Q: What does MACE-MPA-0 (machine-learned potential) give for InAl3O6 (R-3)?
A: The formation energy is -2.73 eV/atom.

Q: What does DFT-PBEsol give for WAl2 (P63/mmc)?
A: The formation energy is 0.39 eV/atom.

Task: estimate the DFT-r2SCAN result for CsPbI3 (Pm-3m).
Answer: calculated smallest direct gap 1.711 eV

In the lab, GaFeO3 (Pna21) shows an ordered moment of 4.5 μB (for Fe, Fe2 site).
Task: estimate the DFT-PBEsol result for GaFeO3 (R32) (remark: not the ground state).
Answer: largest spin moment on one atom 3.984 μB

Q: What does WC give for Sr2HfNbO6 (P4/mmm) (+2.25% axial strain in the [001] direction)?
A: The calculated band gap is 0.00 eV.

Task: estimate the DFT-PBEsol result for Sr2ZrRuO6 (P4/mmm) (-1.5% axial strain in the [001] direction) (remark: doubtful).
Answer: magnetic moment 0.03 μB/atom

In the lab, CoFe (Pm-3m) shows a net moment of 2.42 μB/atom (at room temperature, by vibrating sample magnetometry, on an annealed powder).
Q: What does DFT-PBEsol give for CoFe (R-3m)?
A: The magnetic moment is 1.94 μB/atom.

Q: What does PET-MAD-S 1.6 (machine-learned potential) give for W3GeSi5 (Fmm2) (+1.5% biaxial strain in the (001) plane)?
A: The energy relative to the unstrained cell is 7.963 meV/atom and the mean in-plane stress, positive in tension is 6.044 GPa.